{"formula": "thallium bismuth selenide", "sg": "R3̄m, No. 166", "case": "Mg replacing Bi, 1 in 7", "xc": "PBEsol", "lattice parameter along the a axis [angstrom]": 4.203, "cell parameter along the c axis [angstrom]": 22.01, "⟨d⟩ from the doped site to its 6 NNs [angstrom]": 2.809, "relative change in mean atomic volume [%]": -3.113}
{"formula": "platinum diselenide", "case": "2D sheet", "xc": "PBEsol", "lattice parameter along the a axis [angstrom]": 3.701, "distance between the outermost atomic planes [angstrom]": 2.592}
{"formula": "Cu3Sn", "sg": "P63/mmc", "case": "Co substituting for Cu, 16.7% Co", "xc": "PBEsol", "lattice parameter along the a axis [angstrom]": 5.436, "cell parameter along the c axis [angstrom]": 4.262, "⟨d⟩ from the doped site to its 12 NNs [angstrom]": 2.662, "relative change in mean atomic volume [%]": -2.669}
{"formula": "PtSn₂SSe₅", "sg": "P3m1, No. 156", "case": "I replacing S, 1 in 4", "xc": "rev-vdW-DF2", "lattice parameter along the a axis [angstrom]": 3.823, "cell parameter along the c axis [angstrom]": 17.29, "⟨d⟩ from the doped site to its 3 NNs [angstrom]": 2.753, "relative change in mean atomic volume [%]": 2.105}
{"formula": "RuTiSr₂O₆", "sg": "I4/m, No. 87", "xc": "PBEsol", "lattice parameter along the a axis [angstrom]": 5.504, "cell parameter along the c axis [angstrom]": 7.821}
{"formula": "NbTa₅C₃", "sg": "Cm, No. 8", "xc": "r2SCAN", "lattice parameter along the a axis [angstrom]": 16.18, "b [angstrom]": 3.115, "cell parameter along the c axis [angstrom]": 4.947, "angle between the a and c axes of the conventional cell [°]": 90.00}
{"formula": "Ti₃ScN₄", "sg": "Cmmm, No. 65", "case": "C replacing N (next to 1 Sc and 5 Ti), 25% C", "xc": "PBEsol", "lattice parameter along the a axis [angstrom]": 6.076, "b [angstrom]": 8.590, "cell parameter along the c axis [angstrom]": 3.024, "⟨d⟩ from the doped site to its 6 NNs [angstrom]": 2.139, "relative change in mean atomic volume [%]": 1.723}
{"formula": "wurtzite cadmium telluride", "sg": "P6₃mc, No. 186", "xc": "r2SCAN", "lattice parameter along the a axis [angstrom]": 4.632, "cell parameter along the c axis [angstrom]": 7.596, "experiment": "a = 4.57, c = 7.47 Å (hexagonal)"}
{"formula": "marcasite-type FeSe2", "sg": "Pnnm", "xc": "PBEsol", "lattice parameter along the a axis [angstrom]": 4.721, "b [angstrom]": 5.687, "cell parameter along the c axis [angstrom]": 3.545, "experiment": "a = 4.783, b = 5.777, c = 3.579 Å (50 K, diffraction, on the paper's own axes)"}
{"formula": "AgCu5Sn2", "sg": "Amm2", "case": "Co substituting for Cu (site 1 of 3), 1 in 20", "xc": "PBEsol", "lattice parameter along the a axis [angstrom]": 4.325, "b [angstrom]": 5.651, "cell parameter along the c axis [angstrom]": 9.512, "⟨d⟩ from the doped site to its 12 NNs [angstrom]": 2.715, "relative change in mean atomic volume [%]": -0.675}
{"formula": "PtIr", "sg": "R3̄m, No. 166", "case": "Au replacing Pt, 1 in 16", "xc": "r2SCAN", "lattice parameter along the a axis [angstrom]": 2.767, "cell parameter along the c axis [angstrom]": 13.44, "⟨d⟩ from the doped site to its 12 NNs [angstrom]": 2.783, "relative change in mean atomic volume [%]": 0.399}
{"formula": "barium antimonate", "sg": "P3̄1m, No. 162", "xc": "PBE", "lattice parameter along the a axis [angstrom]": 5.390, "cell parameter along the c axis [angstrom]": 5.841, "mass per unit volume [g/cm^3]": 5.387, "average nearest-neighbor distance [angstrom]": 2.105, "minimum nearest-neighbour distance [angstrom]": 2.026, "experiment": "a = 5.3, c = 5.75 Å (PbSb2O6 type)"}